DFT results

With vdW-DF-C09, we obtain for the (10-10) surface of Y3IrAu2In3 [P-62m] (6.6 Å film) (remark: doubtful: it includes the strain energy of another functional's geometry) a surface energy of 1.64 J/m².

With DFT-r2SCAN, we obtain for rock-salt SrS(001) surface (9.0 Å film) an electron affinity of 1.70 eV.

Calculations on Cu2GeTe3 [Cm, No. 8] with DFT-r2SCAN yield a density of states within about 0.4 eV of the Fermi level of 0.193 states/eV per atom.

Calculations on a titanium dopant on a lanthanum site (Ti_La) in La2Sn2O7 [Fd-3m, No. 227] (1 in 8) with DFT-r2SCAN (remark: doubtful) yield a substitution energy of 2.74 eV.

With HISS, we obtain for the neutral oxygen interstitial (O_i) in SrIn5 [P6/mmm, No. 191] (36-atom cell) (remark: doubtful) a density of states within about 0.4 eV of the Fermi level of 0.412 states/eV per atom.

Calculations on a neutral magnesium vacancy (V_Mg) in Ra2MgSb2 [Ibam, No. 72] (30-atom cell) with DFT-r2SCAN yield a mean outward shift of the defect site's first shell of neighbours of 0.166 Å and a largest shift of a host atom of 0.371 Å.

With DFT-r2SCAN, we obtain for Al substituting for Zn (site 1 of 2) in MgZn2Te3 [P21] (1 in 8) a substitution energy of 1.49 eV.

Calculations on Ni5Pt3Sn8 [C2/m] with PET-OMat-S (machine-learned potential) yield a bulk modulus of 116 GPa.

Calculations on Pt2PdNi3(11-20) surface [P3m1, No. 156] (6.7 Å film) with WC yield a net moment of 0.55 μB per atom.

With r2SCAN+SOC, we obtain for the (111) surface of MnIr3 [Pm-3m] (4.4 Å film) a net moment of 0.88 μB per atom.

Calculations on the (110) surface of CaO4 [P2/m] (9.1 Å film) with DFT-r2SCAN (remark: doubtful: it includes the strain energy of another functional's geometry) yield a surface energy of 0.42 J/m².

Calculations on a magnesium dopant on an aluminum site (Mg_Al) (site 2 of 5) in In3Al5N6P2 [P3m1, No. 156] (1 in 15) with DFT-PBEsol yield a density of states within about 0.4 eV of the Fermi level of 0.087 states/eV per atom.

With DFT-HSE06, we obtain for thortveitite-type Mn2As2O7(110) surface (5.2 Å film) (remark: not the ground state) a net moment of 0.91 μB per atom.

With DFT (LDA), we obtain for CePd2Ge2 [I4/mmm, No. 139] (remark: doubtful: the run may have ended in a false, metastable or unconverged electronic or spin state) a density of states within about 0.4 eV of the Fermi level of 2.369 states/eV per atom and a largest spin moment on one atom of 0.000 μB. In the lab, it shows an ordered moment of 0.85 μB (ThCr2Si2-type tetragonal, powder, for Ce, 1.8 K, neutron diffraction).

Calculations on a neutral nickel vacancy (V_Ni) (site 3 of 3) in Fe4Pt3Ni5 [Pm, No. 6] (24-atom cell, from the pure elements) with DFT-HSE06 (remark: doubtful: it includes the strain energy of another functional's geometry) yield a defect formation energy of 1.53 eV.

With DFT-PBEsol, we obtain for a boron dopant on a tin site (B_Sn) in α-SnO [P4/nmm, No. 129] (1 in 16) a density of states within about 0.4 eV of the Fermi level of 0.104 states/eV per atom.

Calculations on AuIn8(100) surface [I4/mmm, No. 139] (4.9 Å film) with DFT-HSE06 yield a calculated band gap of 0.00 eV.

With HISS, we obtain for Hf3ZrMn2GaSb2 [Amm2, No. 38] (remark: not the ground state; doubtful: it relaxed to a cell whose proportions differ from the given one's by over 8%) a volume of 21.5 Å³ per atom.

With DFT-r2SCAN, we obtain for Ba8Zn3HgO12 [P1, No. 1] (remark: doubtful) a hole mass (harmonic mean over directions) of 2.152 m_e.

With PET-OMat-S (machine-learned potential), we obtain for a copper dopant on a silver site (Cu_Ag) (next to 10 Ag and 2 Sn) in Ag8Sn [I4/mmm, No. 139] (1 in 24) a substitution energy of 0.33 eV.

With SevenNet-l3i5 (machine-learned potential), we obtain for a tantalum dopant on a niobium site (Ta_Nb) in Hf2NbSb [P4/mmm, No. 123] (1 in 8) a substitution energy of 0.12 eV.

Calculations on a bismuth dopant on a phosphorus site (Bi_P) in YCo2P2 [P-3m1, No. 164] (1 in 12) with BEEF-vdW (remark: doubtful: it includes the strain energy of another functional's geometry) yield a substitution energy of 3.11 eV.

Calculations on a magnesium dopant on an indium site (Mg_In) in Ag5ZnIn [P4/mmm, No. 123] (1 in 4) with WC (remark: doubtful: it includes the strain energy of another functional's geometry) yield a substitution energy of -0.50 eV.

With MS0, we obtain for PdAu3(10-10) surface [P63/mmc, No. 194] (9.8 Å film) a work function of 5.31 eV.